According to PBEsol+D3(BJ), an isolated sheet of ordered Cd0.5Hg0.5Br2 (C2/m, no. 12) (2 ML) has an electron affinity (EA) of 5.10 eV. According to DFT (PBEsol), SnGe2SiO8 (Pm) has a reciprocal of the direction-averaged inverse hole effective mass of 1.345 m0, a shear modulus (VRH average) of 129.0 GPa, an E_VRH of 326.9 GPa, a Poisson's ratio νH in the Hill approximation of 0.267, a longitudinal acoustic velocity (polycrystalline average) of 8.222 km/s and a shear sound speed (polycrystalline) of 4.637 km/s. At the hybrid DFT (HSE06) level, the (010) face of ordered Si0.5Sn0.5 (Imm2, no. 44) (film thickness: 11.1 Å, termination: H) shows a VBM depth below vacuum of 4.96 eV. According to PBE+D3(BJ), a sheet of In2SeS (R3m) (1 layer) has a CBM effective mass of 0.22 m0. According to rigid-ion Morse (force field), karrooite (magnesium dititanate) has an atomic volume of 11.6 Å^3/atom. As measured, it has a volume of 11.37 Å³/atom (diffraction). At the r2SCAN+D4 level, Zn2MgO3 (Cmc21, no. 36) shows a calculated largest energy gap near the Fermi level of 1.976 eV and a calculated occupied-unoccupied gap of 1.976 eV. Experiment gives Zn2MgO3 (alloy, P63mc) a band gap of 3.99 eV (film, optical transmission). According to DFT (PBE), GeSi3C4 (P3m1) has a cell length a of 3.140 angstrom and a cell length c of 10.28 angstrom. According to r2SCAN+rVV10, V2CdMnO7 (C2, no. 5) has an atomic volume of 13.0 Å^3/atom.